ordered Ba0.5Sr0.5Sn in Pmc2_1 by r²SCAN -> N_5d(E_F) of Ba in states/(eV·Ba atom) 0.47, N_4d(E_F) of Sr in states/(eV·Sr atom) 0.33, N_5s(E_F) of Sn in states/(eV·Sn atom) 0.022, N_5p(E_F) of Sn in states/(eV·Sn atom) 0.20
SnPt2LaSi in P4/nmm by r²SCAN -> elastic stiffness constant C11 191 GPa, elastic stiffness constant C12 77.3 GPa, elastic stiffness constant C13 121 GPa, elastic stiffness constant C33 171 GPa, elastic stiffness constant C44 51.2 GPa, elastic stiffness constant C66 34.6 GPa
Sn2Ga3Ca3O12 in Ia-3d by r²SCAN -> cell volume per atom 12.5 Å3/atom
AgYCaTe2Se in Cmcm by r²SCAN+rVV10 shifted to the HSE06 gap -> static index of refraction (electronic only) 2.88, electronic part of the relative permittivity (ε_el) 8.30, index of refraction n for 589 nm light 3.37, long-wavelength Δn 0.139, birefringence (λ = 589 nm) 0.390, direct optical absorption onset E_onset at 1 μm⁻¹ 1.99 eV
AlSrGe in P6_3/mmc by r²SCAN (remark: metallic, and in good metals electrons carry most of the heat) -> K/G 1.30, longitudinal acoustic velocity 4.98 km/s, transverse acoustic velocity 3.07 km/s, average sound speed v_avg 3.38 km/s, θ_Debye 342 K, κ_min 0.71 W/mK; vs expt.: AlSrGe (P-6m2): Debye temperature = 215 K (polycrystal, calorimetric, T^3 term of normal-state low-temperature heat capacity)
Fe4CoZnO8 in F-43m by r²SCAN+U -> density of states effective mass for electrons 1.5 m_0, effective conduction band density of states (300 K) 4.4e+19 cm^-3, energy separation to the next conduction band of the same spin 0.00 eV, exchange splitting between the conduction band minima of the two spin channels 1.99 eV, m_h* 2.1 m_0, density-of-states mass m_d* for holes 5.9 m_0
Au2Ag5Te4 in C2/m by r²SCAN+rVV10 -> interband contribution to ε_2 at 0.5 eV 20, interband contribution to ε_2 at 0.75 eV 7.9, interband contribution to ε_2 at 1 eV 5.2, interband contribution to ε_2 at 1.25 eV 3.7, interband contribution to ε_2 at 1.5 eV 4.5, interband contribution to ε_2 at 2 eV 6.5
AgIrS2O8 in C2/m by r²SCAN+SOC -> spin splitting of the valence band 0.00 meV, linear-in-k valence-band spin-splitting parameter 0.00 eV Å, SOC-induced conduction-band spin splitting 0.00 meV, linear spin-splitting coefficient of the conduction band 0.00 eV Å
ordered K0.5Na0.5TlCl4 in I-4 by r²SCAN+rVV10 -> basal-plane hole effective mass 4.0 m_0
AlAu7 in Fm-3m by r²SCAN -> interband contribution to ε_2 at 0.5 eV 76, interband contribution to ε_2 at 0.75 eV 51, interband contribution to ε_2 at 1 eV 17, interband contribution to ε_2 at 1.25 eV 11, interband contribution to ε_2 at 1.5 eV 8.1, interband contribution to ε_2 at 2 eV 7.3
CrK2Br6 in Fm-3m by HSE06 -> largest sphere-integrated Cr moment magnitude 2.88 Bohr magnetons
NiFe3Sb12 in R-3 by r²SCAN -> average Bader charge of Fe 0.00 e, average Bader charge of Ni -0.27 e, average Bader charge of Sb 0.02 e
GaMo2TiC2 in P6_3/mmc by r²SCAN -> incompressibility 237 GPa
ordered LiSn0.5Si0.5S2 in Cm by r²SCAN -> Sn 5s orbital occupancy per atom 1.9, tin 5s band centre (filled states only, valence band top at zero) -5.20 eV, Sn 5p orbital occupancy per atom 1.6, Si 3p orbital occupancy per atom 2.2, S 3p orbital occupancy per atom 4.8, sulfur 3p band centre (filled states only, valence band top at zero) -2.60 eV
C16H14CdO7 in P-1 by r²SCAN+rVV10 -> m_e* 7.60 m_0
Cr2PbKF9 in Pnma by r²SCAN+U -> effective density of states at the valence band edge at room temperature 1.2e+21 cm^-3, separation of the two highest valence bands in the VBM spin channel 0.00 eV, depth of the opposite-spin valence-band top below the VBM 0.02 eV
ZnAu3La2 in Fmmm by r²SCAN -> DOS at the Fermi level 0.67 per eV per atom
V5BiO10 in P1 by HSE06 -> computed band-gap energy 0.91 eV
ordered Mg1.5Cd1.5Rh in P-62m by r²SCAN -> interband contribution to ε_2 at 0.5 eV 77, interband contribution to ε_2 at 0.75 eV 53, interband contribution to ε_2 at 1 eV 21, interband contribution to ε_2 at 1.25 eV 15, interband contribution to ε_2 at 1.5 eV 22, interband contribution to ε_2 at 2 eV 16
ErFeO3 orthoferrite by r²SCAN+U (remark: 4f levels left out) -> energy above the hull (EAH) 0.0 meV per atom, theoretical density 8.14 g/cm3, total magnetic moment μ_tot excluding 4f electrons 0.00 μB per formula unit; vs expt.: density = 8.08 g/cm³ (orthorhombic perovskite)
Bi4Al2Sr3 in C2/c by r²SCAN+rVV10 -> elastic shear modulus 19.8 GPa, Young's modulus E 50.0 GPa, Poisson's ratio ν 0.26, theoretical density 6.21 g/cm3, incompressibility K 34.5 GPa, universal elastic anisotropy (A_U) 0.44
AuBaF6 in P-1 by HSE06 -> computed minimum direct energy gap 2.65 eV, computed E_g (with SOC) 2.53 eV
Sn3Fe in I4_1/acd by r²SCAN -> N_3d(E_F) of Fe in states/(eV·Fe atom) 0.69, N_5s(E_F) of Sn in states/(eV·Sn atom) 0.056, N_5p(E_F) of Sn in states/(eV·Sn atom) 0.23
BaIn2GaGe in Imm2 by r²SCAN -> incompressibility 46 GPa